First-principles data

| Compound | Symmetry | System | Method | Remark | Result | experiment |
|---|---|---|---|---|---|---|
| ZnSc12N13 | I4/m | - | DFT-r2SCAN | - | volume 11.3 Å³/atom | - |
| Ga4Al2P4S3 | Cmc21 | - | r2SCANh | - | calculated Eg 3.06 eV | - |
| BaCo2Ge2 | I4/mmm | - | DFT-r2SCAN | - | calculated Eg 0.00 eV | - |
| CuNi4O5 | Cmcm | - | r2SCAN+U | - | B0 204 GPa | - |
| alpha-LiAlO2 | R-3m | - | DFT-r2SCAN | - | εs 11.0 | - |
| MgSi2H2Br2 | R-3m | - | r2SCAN+rVV10 | - | shear modulus G 15 GPa; Young's modulus 37 GPa | - |
| RbIrNbO6 | Cm | (110)-oriented surface | DFT-r2SCAN | may be polar | surface energy γ 0.77 J m-2 | - |
| spinel ZnSc2O4 | - | - | DFT-HSE06 | - | calculated Eg^dir 4.88 eV | - |
| wurtzite LiF | P63mc | (21-30) surface | DFT-r2SCAN | - | surface energy γ 0.60 J m-2 | LiF (Fm-3m): surface energy 0.34 J/m² (single crystal) |
| MnNiAs | Pnma | (112) surface | DFT-r2SCAN | - | work function φ 4.44 eV | - |
| La3TiO6 | Cmc21 | - | r2SCAN+U | - | calculated EP at the smallest direct gap 0.01 eV; calculated energy of the absorption threshold above the fundamental gap 0.14 eV; Δn at 589 nm 0.096; refractive index at a wavelength of 589 nm 2.10 | - |
| LaAuSc2Te6 | Cmc21 | - | DFT-r2SCAN | - | shear modulus G 15 GPa; Young's modulus 38 GPa | - |
| Li2SrS2 | Pnma | - | HSE06+D3 | - | calculated Eg^dir 3.78 eV; mass density 3.08 g/cm³; ΔE vs. competing phases 49 meV per atom | - |
| CaZnPt2O6 | Cmmm | - | DFT-r2SCAN | - | mass density 8.35 g/cm³; ΔE vs. competing phases 87 meV per atom; cohesive energy of the solid 4.54 eV/atom | - |
| magnesite (MgCO3) | - | - | r2SCAN+rVV10 | - | B0 122 GPa | bulk modulus 108 GPa (calcite-type rhombohedral, 300 K, powder XRD in diamond-anvil cell) |
| MgSnN2 | P-4m2 | - | DFT-HSE06 | - | calculated Eg 2.02 eV | MgSnN2 (alloy, Fm-3m): band gap 2.3 eV |
| Ta2Nb2C3S2 | P-3m1 | - | r2SCAN+rVV10 | - | shear modulus G 72 GPa; Young's modulus 179 GPa | - |
| LiGaN | P-3m1 | gap: HSE06, wavelength: 225, period: 100, width: 30, height: 150 | Meep, on r2SCAN with the gap of HSE06 | - | WGP extinction ratio at λ = 225 nm 29.2 dB; transmittance of the wire-grid polarizer at 225 nm 32 % | - |
| OsIr7Al8 | Pm-3m | spin-orbit: if heavy | the bands' velocities (r2SCAN, with PBEsol's spin-orbit correction) | - | plasma energy ħω_p calculated with r2SCAN, including any SOC shift 4.33 eV | - |
| Si4BC4P | R3m | - | r2SCAN+rVV10 | - | shear modulus G 196 GPa; Young's modulus 450 GPa | - |
| Na2SnGeI3Br3 | R3 | - | r2SCAN+rVV10 | - | shear modulus G 4 GPa; Young's modulus 11 GPa | - |
| CaNi2Cu2Si | Cmmm | - | DFT-r2SCAN | - | volume 14.1 Å³/atom | - |
| MgZn2Sb3 | P21/c | temperature: 600, bands: hse06, carriers: holes, doping: 19 | phonons at Γ and the response to a field (r2SCAN) | - | static permittivity entered in the AMSET transport calculation 25.2; effective polar optical phonon energy ħω_po 19 meV | - |
| Rh4Si3As | Cmc21 | (110)-oriented surface | DFT-r2SCAN | - | surface energy γ 1.38 J m-2 | - |
| TiMo2ZnC2 | P63/mmc | (10-12)-oriented surface | DFT-r2SCAN | - | work function φ 3.76 eV | - |
| Li4Al2Ti5Nb4O25 | P1 | - | DFT-r2SCAN | - | B0 164 GPa | - |
| HfNiSn half-Heusler | - | - | Meep, on r2SCAN with the gap of HSE06 | - | wire-grid polarizer extinction ratio at 365 nm 51.9 dB; wire-grid transmittance T at λ = 365 nm 56 % | - |
| CaLaO(O2)F | Cm | - | DFT-r2SCAN | - | mass density 4.61 g/cm³; ΔE vs. competing phases 168 meV per atom; cohesive energy of the solid 5.57 eV/atom | - |
| RbNaMgCl4 | P21/c | - | DFT-r2SCAN | - | optical dielectric constant calculated with r2SCAN 2.54 | - |
| NiMnAl2O6 | R3 | (0001) surface | r2SCAN+U | - | surface energy γ 1.78 J m-2 | - |
| AgZnGaS3 | Cm | - | perturbation theory (r2SCAN) | - | ε∞ (AMSET input) 6.0 | - |
| orthorhombic perovskite CaHfO3 | - | gap: G0W0, wavelength: 589, thickness: 500 | r2SCAN with independent particles and G0W0's gap, where absorption reaches 1 per μm | - | threshold energy hν for an absorption coefficient of 1 per micron 7.02 eV | - |